Computed values

DFT-LDA run on tetragonal magnesium in I4/mmm (remark: doubtful) finished: mean carrier speed at the Fermi energy = 10.51 10⁵ m/s
DFT (r2SCAN) run on trigonal PbSiGe2 in P3m1, ε_biax = +0.75% in the (0001) plane (remark: doubtful) finished: mean carrier speed at the Fermi energy = 3.915 10⁵ m/s
DFT (PBEsol) run on YSn3 in Fm-3m, at 2 GPa (remark: doubtful) finished: mean carrier speed at the Fermi energy = 6.129 10⁵ m/s
DFT-LDA run on full-Heusler VCo2Si (remark: doubtful) finished: mean carrier speed at the Fermi energy = 1.871 10⁵ m/s, spin polarization ratio near the Fermi energy = -18.42 %
DFT (PBE) run on hcp Pd in P63/mmc finished: mean carrier speed at the Fermi energy = 2.379 10⁵ m/s
DFT-LDA run on hexagonal ruthenium aluminide in P-6m2, in the unit cell of RuIr (remark: doubtful) finished: mean carrier speed at the Fermi energy = 5.081 10⁵ m/s
DFT (PBE) run on cubic PbIn2 in Fm-3m finished: mean carrier speed at the Fermi energy = 6.722 10⁵ m/s
DFT (PBE) run on CsCl-type MoTa (remark: doubtful) finished: mean carrier speed at the Fermi energy = 8.039 10⁵ m/s
DFT (r2SCAN) run on orthorhombic TiTaSi2 in Cmmm (remark: doubtful) finished: mean carrier speed at the Fermi energy = 5.160 10⁵ m/s
DFT (PBE) run on TaSiCSn in Pmm2, at 20 GPa (remark: doubtful) finished: mean carrier speed at the Fermi energy = 4.730 10⁵ m/s
DFT (PBEsol) run on hexagonal Co2OS in P-6m2, external pressure of 2.5 GPa finished: mean carrier speed at the Fermi energy = 1.921 10⁵ m/s
DFT (PBEsol) run on hexagonal CoRh in P-6m2 finished: mean carrier speed at the Fermi energy = 3.363 10⁵ m/s, maximum local spin moment = 1.835 μB
DFT (r2SCAN) run on half-Heusler ErNiSb in F-43m finished: mean carrier speed at the Fermi energy = 1.177 10⁵ m/s, maximum local spin moment = 2.884 μB
DFT-LDA run on Ge2Sn in I4/mmm (remark: doubtful) finished: mean carrier speed at the Fermi energy = 11.58 10⁵ m/s
r2SCAN+rVV10 run on L11 CuNi, external pressure of 4.5 GPa finished: mean carrier speed at the Fermi energy = 3.811 10⁵ m/s
WC run on hexagonal manganese telluride in P63/mmc, ε_biax = +3% in the (11-20) plane finished: mean carrier speed at the Fermi energy = 3.265 10⁵ m/s, maximum local spin moment = 3.885 μB [expt.: MnTe (P63/mmc): ordered moment 4.62 μB (for Mn, at 2 K, by neutron diffraction, on a single crystal)]